{"compound": "orthorhombic Sc3NbN4", "space_group": "No. 65", "method": "PBEsol+DMFT", "maximum long-time d-shell magnetic moment in the paramagnetic phase [μ_B]": 0.120, "largest instantaneous d-shell moment m_inst [μ_B]": 1.575, "ratio of the quasiparticle effective mass to the band mass": 1.065}
{"compound": "cubic AlN", "space_group": "No. 216", "method": "LDA", "volume per atom [Å³/atom]": 10, "measured": "AlN (P63mc): volume 10.43 Å³/atom (diffraction)"}
{"compound": "monoclinic ZrTiTe4", "space_group": "No. 10", "system": "-2% uniaxial strain along [001]", "method": "optB88-vdW", "total energy per atom referenced to zero strain [meV per atom]": 2.712, "applied uniaxial stress (σ > 0 for tension) [GPa]": -1.475}
{"compound": "orthorhombic Zn4SeS2Te", "space_group": "No. 25", "method": "rVV10", "G_VRH [GPa]": 16.35, "isotropic Young's modulus in the Voigt–Reuss–Hill (VRH) scheme [GPa]": 40.81, "highest Gamma-point phonon wavenumber of the calculated cell [1/cm]": 272.4, "enthalpy of mixing ΔH_mix from the Pmm2 end members Zn4Se3Te and Zn4S3Te [meV per atom]": 4.071, "Voigt-Reuss-Hill Poisson ratio ν_VRH": 0.248}
{"compound": "orthorhombic GaAlB2P4", "space_group": "No. 38", "system": "-3% biaxial strain in the (001) plane, other dimensions held", "method": "r²SCAN", "lowest optical phonon frequency at Γ (imaginary shown as negative) [1/cm]": 105.2}
{"compound": "trigonal BaSr2NiSi2O8", "space_group": "No. 164", "method": "MACE-MPA-0 (machine-learned potential)", "lowest optical phonon frequency at Γ (imaginary shown as negative) [1/cm]": -51.67}
{"compound": "Sc2SiO2", "space_group": "I4/mmm", "method": "r²SCAN+rVV10", "volume per atom [Å³/atom]": 16}
{"compound": "trigonal SnHgS2", "space_group": "No. 156", "system": "+0.5% uniaxial strain along [11-20]", "method": "r²SCAN", "remark": "doubtful: it relaxed to a cell whose proportions differ from the given one's by over 8%", "total energy per atom referenced to zero strain [meV per atom]": 0.159, "applied uniaxial stress (σ > 0 for tension) [GPa]": 0.366}
{"compound": "CdHg3ZnS5", "space_group": "R3m", "method": "GGA-PBEsol", "volume per atom [Å³/atom]": 24}
{"compound": "monoclinic GeSbTe3", "space_group": "No. 11", "method": "HSE12+SOC", "calculated energy band gap [eV]": 0.0}
{"compound": "tetragonal LaIrSiN", "space_group": "No. 129", "method": "HSE", "remark": "without LO-TO splitting", "top zone-centre optical mode [1/cm]": 833}
{"compound": "tetragonal AgCu5", "space_group": "No. 123", "system": "at 5 GPa", "method": "r²SCAN+D3(BJ)", "volume per atom [Å³/atom]": 12}
{"compound": "rhombohedral Ti3Te5Se", "space_group": "No. 146", "method": "rVV10", "ΔH_f [eV per atom]": -0.7}
{"compound": "rhombohedral NaGaIn2Br6", "space_group": "No. 148", "method": "HSE", "calculated energy band gap [eV]": 2.3}
{"compound": "ZnSe", "method": "PET-OMAD-S (machine-learned potential)", "volume per atom [Å³/atom]": 22, "measured": "volume 22.55 Å³/atom (diffraction)"}
{"compound": "WC-type MoP", "system": "+3.6% shear strain between [11-20] and [0001]", "method": "optB88-vdW", "density of electronic states g(E) within roughly 0.2 eV on either side of the Fermi level [states/eV per atom]": 0.413, "Fermi velocity averaged over the Fermi surface [10⁵ m/s]": 5.882, "total energy per atom referenced to zero strain [meV per atom]": 9.185, "shear stress σ_s [GPa]": 5.542}
{"compound": "Ga4AlAs3N2", "space_group": "C2", "method": "PBEsol+D3(BJ)", "volume per atom [Å³/atom]": 17}
{"compound": "orthorhombic Al3As2Sb", "space_group": "No. 44", "method": "GGA-PBEsol", "remark": "doubtful", "directionally averaged hole effective mass (harmonic mean) [m_e]": 0.218}
{"compound": "Sc2Te", "space_group": "P63mc", "method": "TASK", "density of electronic states g(E) within roughly 0.2 eV on either side of the Fermi level [states/eV per atom]": 1.185}
{"compound": "monoclinic YPb2SbO6", "space_group": "No. 12", "system": "+1.5% shear strain between [001] and [010]", "method": "MACE-MPA-0 (machine-learned potential)", "total energy per atom referenced to zero strain [meV per atom]": 0.606, "shear stress σ_s [GPa]": 0.873}
{"compound": "HfZr4S3Se7", "space_group": "P3m1", "system": "+3% uniaxial strain along [11-20]", "method": "LDA", "calculated energy band gap [eV]": 0.2}
{"compound": "rhombohedral CdZn4Se2Te3", "space_group": "No. 160", "method": "Stillinger-Weber (force field)", "remark": "without LO-TO splitting", "top zone-centre optical mode [1/cm]": 312}
{"compound": "tetragonal LaCoSi", "space_group": "No. 129", "method": "GGA-PBEsol", "lowest optical phonon frequency at Γ (imaginary shown as negative) [1/cm]": 100.1}
{"compound": "monoclinic Na2TiCrS4", "space_group": "No. 10", "method": "WC", "remark": "doubtful", "density of electronic states g(E) within roughly 0.2 eV on either side of the Fermi level [states/eV per atom]": 0.420}
{"compound": "tetragonal AgScSnO4", "space_group": "No. 82", "method": "r²SCAN+D3(BJ)", "lowest optical phonon frequency at Γ (imaginary shown as negative) [1/cm]": 57.06, "orientationally averaged electronic relative permittivity ε_r,∞": 3.444, "long-wavelength refractive index n_∞ averaged over polarisation directions": 1.856}
{"compound": "tetragonal Pd8Si3Ge", "space_group": "No. 107", "method": "r²SCAN", "theoretical density [g/cm3]": 9.414, "average distance from each atom to its closest neighbor [Å]": 2.369, "lattice parameter a [Å]": 5.329, "unit-cell parameter c [Å]": 12.53, "mean bond length at the Si site for 9-fold coordination [Å]": 2.578, "mean bond length at the Ge site for 9-fold coordination [Å]": 2.609}
{"compound": "trigonal SrMg7O8", "space_group": "No. 156", "method": "r²SCAN+D3(BJ)", "ΔH_f [eV per atom]": -2.8}
{"compound": "tetragonal BaSrZr2O6", "space_group": "No. 121", "method": "r²SCAN", "highest Gamma-point phonon wavenumber of the calculated cell [1/cm]": 795.0}
{"compound": "rhombohedral Zr2CSn", "space_group": "No. 166", "method": "GGA-PBEsol", "volume per atom [Å³/atom]": 18}
{"compound": "Ti3C2Sn MAX phase", "method": "GGA-PBEsol", "basal-plane ρ_e-ph at 300 K [μΩ·cm]": 12.75, "c-axis resistivity due to electron-phonon scattering at 300 K [μΩ·cm]": 18.83, "electron-phonon coupling strength λ": 0.213, "electronic MFP λ_e (T = 300 K) [nm]": 12.81}
{"compound": "orthorhombic MnCoRuSn", "space_group": "No. 47", "method": "r²SCAN", "magnetic moment [μB/atom]": 1.1}
{"compound": "orthorhombic Mg2CdS2Se", "space_group": "No. 36", "method": "MS-PBEl", "directionally averaged hole effective mass (harmonic mean) [m_e]": 0.726}